First-principles data

Formula & Symmetry & System & Functional & Volume [Å³ per atom] & experiment \\
\hline
paraelectric antimony sulfoiodide & - & uniaxial strain ε = +1.2% along [010] & r2SCAN+rVV10 & 30.3 & unstrained SbSI (Pnma): volume 29.49 Å³/atom (diffraction) \\
SiGe & Fm-3m & - & MACE-MPA-0 (machine-learned potential) & 17.9 & - \\
Ti$_2$Ta$_2$NbCo$_5$ & P4/mmm, tetragonal & - & GGA-PBE & 13.7 & - \\
PbCdSSe & Pmm2 & - & GGA-PBEsol & 31.3 & - \\
M'-yttrium tantalate & P2/c, monoclinic & - & MACE-MPA-0 (machine-learned potential) & 12.7 & volume 12.21 Å³/atom (diffraction) \\
CoNiSi$_4$ & Imma, orthorhombic & - & GGA-PBE & 13.0 & - \\
Ge$_2$SnSiO$_8$ & Pm, monoclinic & (001)-plane biaxial strain: -0.5% & PET-OMat-S+D3(BJ) (machine-learned potential) & 9.8 & - \\
VSiCSn & P3m1, trigonal & - & GGA-PBEsol & 17.3 & - \\
CdHgSe$_2$ & P-4m2, tetragonal & - & GGA-PBE & 30.2 & - \\
NbW$_3$C$_2$N$_2$ & Pmm2, orthorhombic & (001)-plane biaxial strain: +2% & r2SCAN meta-GGA & 10.8 & - \\
Pt$_3$Ni$_3$GeSi$_2$ & I-4m2, tetragonal & (001)-plane biaxial strain: -0.75% & PET-OMat-S (machine-learned potential) & 14.6 & - \\
CoPtSi$_2$ & Pm, monoclinic & external pressure of 12 GPa & GGA-PBEsol & 12.4 & - \\
Pb$_2$HfTiO$_6$ & Pmm2, orthorhombic & uniaxial strain ε = +1.5% along [010] & MACE-MPA-0 (machine-learned potential) & 14.0 & - \\
B2 NiTi & Pm-3m, cubic & - & GGA-PBEsol & 13.1 & NiTi (P21/m): volume 13.64 Å³/atom (diffraction) \\
YSc2AlN4 & R3m & - & PET-OMAD-S (machine-learned potential) & 11.2 & - \\
Ba$_3$TaTi$_2$O$_9$ & P4/mmm, tetragonal & (001)-plane biaxial strain: +1% & MACE-MPA-0 (machine-learned potential) & 13.8 & - \\
SnReSe$_4$ & P2/m, monoclinic & - & rev-vdW-DF2 & 23.2 & - \\
GaAlAsBi & R3m, rhombohedral & - & DFT-LDA & 26.4 & - \\
InAu$_3$O$_2$ & R-3m, rhombohedral & - & GGA-PBE & 20.5 & - \\
CuBiCl4 & Cmmm & - & r2SCAN meta-GGA & 25.3 & - \\
Zn$_5$SSe$_2$Te$_2$ & R3m, rhombohedral & - & Stillinger-Weber (force field) & 24.6 & - \\
Au & Fm-3m & at 5 GPa & RPBE & 18.1 & Au (Fm-3m) at ambient pressure: volume 16.96 Å³/atom (diffraction) \\
Na$_8$Ti$_3$SnO$_{12}$ & C2, monoclinic & - & PET-MAD-S 1.6+D3(BJ) (machine-learned potential) & 10.9 & - \\
Sn2SSe & R-3m & - & revPBE & 27.0 & - \\